First-principles data

HfZr2O6 (space group No. 164) by DFT-PBEsol => cell volume per atom 10.7 Å³/atom
layered perovskite KLaTiO4 by DFT-PBEsol => cell volume per atom 14.0 Å³/atom [measured: volume = 14.20 Å³/atom (298 K, diffraction)]
half-Heusler TbNiSb by PET-OMat-S (machine-learned potential) => cell volume per atom 21.5 Å³/atom [measured: volume = 21.11 Å³/atom (diffraction)]
Rh2AuAg (space group No. 10) by MACE-MPA-0 (machine-learned potential) (remark: without LO-TO splitting) => top zone-centre optical mode 196 cm-1
MoSeTe (space group No. 160) by DFT (LDA) => me* 0.48 mₑ
Sb3AlB2P6 (space group P31m) by DFT-PBE => heat of formation 0.08 eV atom⁻¹
TaN (space group No. 186) by r2SCAN+rVV10 => heat of formation -0.98 eV atom⁻¹ [measured: TaN (phase not stated): formation enthalpy = -58.2 kcal/mol (298 K)]
cubic Cd2SnO4 by MACE-MPA-0 (machine-learned potential) => K0 113 GPa
InSbSe2Te, sheet, on the lattice of BiSbSe2Te by DFT-PBE => computed Eg^dir 1.148 eV
Sn3SSe5 (space group No. 156), ε_[0001] = -3%, uniaxial by DFT-PBE (remark: doubtful: the gap is so narrow that the bands may be inverted) => me* 0.25 mₑ
FeAsS (space group No. 14), -3% (100) biaxial strain, out-of-plane dimension fixed by DFT-PBEsol => computed Eg^dir 1.037 eV [measured: unstrained FeAsS (P21/c): band gap = 0.78 eV]
Ta2CN (space group No. 8) by DFT (r2SCAN) => cell volume per atom 11.1 Å³/atom
Pb2ZrTiO6 (space group No. 99) by DFT-PBEsol => lattice parameter a 5.634 Å, unit-cell edge length c 4.265 Å, ρ 7.968 g cm⁻³, average nearest-neighbor distance ⟨dNN⟩ 2.038 Å
MnCo2NiB4 (space group No. 6) by MACE-MPA-0 (machine-learned potential) => lowest zone-centre optic mode frequency (negative when imaginary) 162.1 cm-1
Cu3AsSe4 (space group I-42m), -1% biaxial strain in the (001) plane by DFT (r2SCAN) => near-Fermi-level density of states (DOS, window half-width ≈ 0.2 eV) 0.247 states/eV per atom, strain energy 1.098 meV/atom, average in-plane stress (σxx + σyy)/2 (tensile > 0) -0.779 GPa
SnMoSe4 (space group No. 156) by rev-vdW-DF2 => ρ 6.274 g cm⁻³, average nearest-neighbor distance ⟨dNN⟩ 2.642 Å, lattice parameter a 3.628 Å, unit-cell edge length c 12.32 Å, ⟨d⟩ from the Se site to its 3 NNs 2.642 Å